First-principles data

Cs2SiF6 (Fm-3m)
functional: DFT (PBEsol)
wavenumber of the lowest-lying optical phonon at the Brillouin zone centre (negative if imaginary): 61.08 cm-1
average ε_∞: 2.055
isotropically averaged refractive index n(λ → ∞): 1.433
Δn (n_e − n_o): 0.000
measured: refractive index = 1.38 (at 589.3 nm)

ZrGeO₄ (zirconium germanate) (#115)
functional: rigid-ion Morse (force field)
wavenumber of the lowest-lying optical phonon at the Brillouin zone centre (negative if imaginary): -164.7 cm-1